r2SCAN+rVV10 gives CoSrGe in P4/nmm, tetragonal (remark: metallic, and in good metals electrons carry most of the heat) a Pugh ratio (K/G) of 1.20, a longitudinal speed of sound of 3.49 km s⁻¹, a S-wave velocity V_S of 2.19 km s⁻¹, a mean acoustic wave velocity of 2.42 km s⁻¹, a Debye temperature T_D of 250 K and a κ_ph,min of 0.53 W/m-K.

r2SCAN+rVV10 predicts that recoil-free γ-ray resonance absorption by tin-119 in C6H22N4OS3Sn in P-1, triclinic has an isomer shift (IS) at the Sn site relative to CaSnO3 or SnO2 of 1.31 mm/s, a ΔE_Q(Sn) of 1.28 mm/s, a V_zz(Sn) of -13.7 ×10²¹ V/m² and an EFG asymmetry (Sn) of 0.88.

r2SCAN+rVV10 gives YHBrCl in P-6m2, hexagonal a theoretical band gap E_g of 4.3 eV.

In the lab, Al2O3 (R-3c) shows a band gap of 8.8 eV. In the lab, Al2O3 (α, R-3c) shows a band gap of 8.8 eV (300 K). HSE06 gives Al2O3 in P21/m, monoclinic a theoretical smallest direct band-gap energy E_g,dir of 5.70 eV and a theoretical energy gap including spin-orbit interaction of 5.65 eV.